DFT results

Mn3Fe8Co in R32 | PET-OMat-S (machine-learned potential) | volume 10 Å^3/atom
CaHf2W2S6 in P4/mmm, #123, P = 15 GPa | CHGNet 0.3.0 (machine-learned potential) | volume 17 Å^3/atom
Rb2MnTe2 in Ibam, #72 | DFT (PBEsol) | volume 38 Å^3/atom [lab value: volume 39.08 Å³/atom (diffraction)]
α-quartz silica | LAK | volume 13 Å^3/atom [lab value: volume 12.55 Å³/atom (diffraction)]
ordered Sn0.2Si0.8C in P3m1, #156, (0001) biaxial strain, ε = -3.6% | PET-OMat-S (machine-learned potential) | volume 11 Å^3/atom
ordered YIn0.5Ga0.5O3 in P-6m2, #187 | MACE-MPA-0+D3(BJ) (machine-learned potential) | volume 14 Å^3/atom
Sr2CdFeO4 in I4/mmm, #139 | DFT (PBEsol) | volume 14 Å^3/atom
Ru3WO8 in R-3, #148 | PET-OMAD-S (machine-learned potential) | volume 10 Å^3/atom
ordered Al1.5Ga0.5O3 in Cm, #8, (010) biaxial strain, ε = -3% | DFT (r2SCAN) | volume 9 Å^3/atom
spinel MgGa2O4 in Fd-3m, +2% biaxial strain in the (001) plane | PET-OMAD-S (machine-learned potential) | volume 11 Å^3/atom
LiTaO3 in P4/mbm | DFT (PBE) | volume 12 Å^3/atom [lab value: LiTaO3 (R3c): volume 10.57 Å³/atom (293 K, diffraction)]
LaSiGeTaO8 in I-4m2, #119, (100) biaxial strain, ε = -0.75% | DFT (PBEsol) | volume 12 Å^3/atom
WPt in Pmma, #51, (100) biaxial strain, ε = -2% | CHGNet 0.3.0 (machine-learned potential) | volume 15 Å^3/atom
B2 W0.5Mo0.5 in Pm-3m, #221, uniaxially strained by -3% along [111] | DFT-LDA | volume 15 Å^3/atom
B2NP in R3m, #160, (0001) biaxial strain, ε = +1.5% | GFN1-xTB (tight binding) | volume 9 Å^3/atom
NiVBi2O8 in Imm2 | PBE+U | volume 13 Å^3/atom
NiAl4 in C2/m, #12, P = 10 GPa | DFT (PBE) | volume 14 Å^3/atom
Fe3Co3Ni2 in Pmmm, #47, P = 4 GPa | MEAM (force field) | volume 11 Å^3/atom
TaTi3S8 in P-3m1, #164 | PBE+D3(BJ) | volume 18 Å^3/atom
ordered Sn0.25Ge0.5Si0.25O2 in C2/m, #12, (001) biaxial strain, ε = -1.5% | DFT-LDA | volume 9 Å^3/atom
Zn4CuGaO6 in P2/m, #10 | DFT-LDA | volume 9 Å^3/atom
wurtzite BP in P63mc | DFT (PBE) | volume 12 Å^3/atom [lab value: BP (F-43m): volume 11.68 Å³/atom (diffraction)]
VNbO4 in Cmmm, +2% biaxial strain in the (010) plane | DFT (PBEsol) | volume 11 Å^3/atom
ordered MoS0.5Se1.5 in P3m1, #156 | DFT-LDA | volume 19 Å^3/atom
Cu3SbS3 in R3c | DFT (PBEsol) | volume 18 Å^3/atom [lab value: Cu3SbS3 (I-43m): volume 19.51 Å³/atom (diffraction)]
paraelectric lithium niobate in R-3c, #167 | DFT (PBEsol) | volume 11 Å^3/atom [lab value: volume 10.29 Å³/atom (diffraction)]
AuSbS2 in C2/m, #12, P = 4 GPa | PBE+D3(BJ) (remark: doubtful) | volume 19 Å^3/atom
xenotime-type lanthanum phosphate | DFT (PBE) | volume 14 Å^3/atom [lab value: LaPO4 (P21/c): volume 12.74 Å³/atom (diffraction)]
AgAu4Pd in P-6m2, #187 | DFT (PBEsol) | volume 17 Å^3/atom
ordered Ge0.5Si0.5O2 in C2, #5, ordering with C2 symmetry, 75% of pairs unlike | DFT (PBE) | volume 16 Å^3/atom
Ti5Nb2C3N4 in R3m, at 16 GPa | DFT (PBE) | volume 10 Å^3/atom
Rh5B4 in P63/mmc, +1% uniaxial strain along [11-20] | MACE-MPA-0 (machine-learned potential) | volume 11 Å^3/atom [lab value: unstrained Rh5B4 (P63/mmc): volume 10.72 Å³/atom (diffraction)]